Calculated properties

HSEsol predicts that AgZn5 (I4/mcm) has a calculated band-gap energy of 0.00 eV. PBEsol+DMFT predicts that Fe7InAl4 (P-3m1) has a largest lasting magnetic moment of any d shell in the paramagnetic regime of 1.719 μ_B and a maximum instantaneous local moment of a d shell of 2.299 μ_B. HSE06@PBE predicts that monoclinic ZrO2 (P21/c) (-1.5% uniaxial strain along [001]) has a calculated smallest valence-to-conduction band gap at the same k-point of 5.652 eV. In experiments on unstrained ZrO2 (monoclinic, P21/c), the smallest direct gap is 5.3 eV (electron energy loss spectroscopy). GGA-PBEsol gives Ba6SiGeO2 (I-42m) (-1.5% [110] uniaxial strain) a V/N of 29.3 A^3/atom. mBEEF gives Ta3TiW2Pt2 (I4mm) an electronic DOS in a window of about ±0.2 eV centered on the Fermi energy of 0.725 states/eV per atom. GGA-PBEsol gives PbTa7O9 (P4/mmm) an electronic DOS in a window of about ±0.4 eV centered on the Fermi energy of 0.249 states/eV per atom, a VRH shear modulus G of 122.7 GPa, a Young's modulus E in the Hill approximation of 313.5 GPa, an elastic tensor component C11 of 539.0 GPa, an elastic tensor component C12 of 110.8 GPa and an elastic tensor component C13 of 114.2 GPa. PBEsol+DMFT predicts that MnFe4 (C2/m) (+1.2% biaxial strain in the (001) plane) has a largest lasting magnetic moment of any d shell in the paramagnetic regime of 1.930 μ_B and a maximum instantaneous local moment of a d shell of 2.682 μ_B. r²SCAN gives CeCoNiAs2 (P4/nmm) (-1.2% uniaxial strain along [110]) an electronic DOS in a window of about ±0.2 eV centered on the Fermi energy of 0.649 states/eV per atom, a strain energy E_s of 1.058 meV atom⁻¹ and a uniaxial stress (+ tensile, − compressive) of -1.678 GPa.